Simulation summary

gamma-CuBr [F-43m] | PBEsol0 | theoretical lowest direct bandgap: 2.208 eV; vs measured: band gap 3.0 eV (zincblende, direct, approximate)
2H-MoSSe, (0001)-plane biaxial strain: -1% | HSE06@PBE | theoretical lowest direct bandgap: 2.170 eV
Li2BrCl [P4/mmm] | LAK | mixing enthalpy with respect to Fm-3m LiCl and Fm-3m LiBr: 16.50 meV per atom
Bi2 Ca1 Mg2 [P-3m1, trigonal] | DFT-LDA | V/N: 28 Å^3/atom; vs measured: volume 29.57 Å³/atom (173 K, diffraction)
O3 S1 Zn4 [P-43m, cubic] | DFT-LDA | theoretical VBM–CBM gap: 0.4 eV
AuCu3-type YIn3 [Pm-3m] | GGA-PBE | V/N: 25 Å^3/atom; vs measured: volume 24.33 Å³/atom (diffraction)
Ga1 In1 N2 [P-4m2, tetragonal], (110)-plane biaxial strain: +2% | r²SCAN | theoretical lowest direct bandgap: 0.491 eV; vs measured: In0.5Ga0.5N (alloy, wurtzite, P63mc): band gap 1.75 eV (film, 295 K, optical absorption)
β-tin Ge [I41/amd] | WC (remark: doubtful: it includes the strain energy of another functional's geometry) | relative energy ΔE vs. the lonsdaleite-type polymorph: 152.4 meV per atom